[MACE-MPA-0 (machine-learned potential)] rock salt cadmium(II) telluride (Fm-3m): V/N = 29 Å³/atom [experiment: CdTe (F-43m): volume 34.01 Å³/atom (diffraction)]
[rVV10] Nb3 S8 Ta1 (R-3m): density of states within about 0.4 eV of the Fermi energy = 0.540 states/eV per atom, Hill shear modulus = 20.33 GPa, aggregate Young's modulus Y (VRH) = 53.23 GPa, second-order elastic constant C11 = 142.7 GPa, second-order elastic constant C12 = 35.45 GPa, second-order elastic constant C13 = 14.43 GPa